Calculated properties

* BrMnO3Sr2 [P4/nmm]: HSE06 theoretical E_gap 0.72 eV
* silver chromate [Pnma]: r2SCAN bandgap (r2SCAN, SOC not included) 1.49 eV; vs experiment: band gap = 1.75 eV
* terbium scandate [Pnma]: r²SCAN shifted to the HSE06 gap refractive index in the long-wavelength limit 2.00, ε_inf 4.01, real refractive index (589 nm) 2.03, static electronic birefringence 0.051, Δn at 589 nm 0.054, Abbe's number 45; vs experiment: electronic permittivity = 4.2 (single crystal, oscillator fit of polarized infrared reflectivity); TbScO3 (Pnma): refractive index = 2.11 (film, ellipsometry at 400 nm)
* GaIr6Zn5 [Immm]: r2SCAN lightness in the CIE L*a*b* color space 68, CIE 1976 a* coordinate -1, CIE 1976 b* coordinate -8, CIELAB chroma C* 8
* FrAgF3 [I4/mcm]: r2SCAN Ag–F nearest-neighbor distance 2.07 Å, Fr–F nearest-neighbor distance 3.18 Å
* Rb3PuF6 [C2]: r2SCAN energy above the hull (EAH) 36 meV/atom, cohesive energy of the solid 4.47 eV/atom, theoretical density 4.65 g/cm³, ΔEf with SOC -3.380 eV/atom
* CsBa2SnS4Cl [P21/c]: r²SCAN+rVV10 second-order elastic constant C44 10.0 GPa, second-order elastic constant C55 13.8 GPa, second-order elastic constant C66 19.6 GPa, second-order elastic constant C15 1.9 GPa, second-order elastic constant C25 0.5 GPa, second-order elastic constant C35 1.0 GPa
* AgBa2Mg3 [R-3m]: r2SCAN second-order elastic constant C11 35.5 GPa, second-order elastic constant C12 19.5 GPa, second-order elastic constant C13 19.2 GPa, second-order elastic constant C33 39.0 GPa, second-order elastic constant C44 13.3 GPa, second-order elastic constant C14 0.5 GPa
* HfN2Zn [I41/amd]: r2SCAN electron effective mass m* 0.38 m_0
* ordered RhSn0.75Ge0.25 [Pm]: r2SCAN Rh–Ge nearest-neighbor distance 2.49 Å, Rh–Sn nearest-neighbor distance 2.59 Å
* K2SnSrTe4 [I-42m]: HSE06 theoretical direct band gap 1.64 eV, bandgap calculated with spin–orbit coupling (SOC) 1.58 eV, theoretical minimum direct band gap with spin-orbit coupling 1.58 eV
* C18H6S3 [P21]: r²SCAN+rVV10 electron effective mass m* 10.00 m_0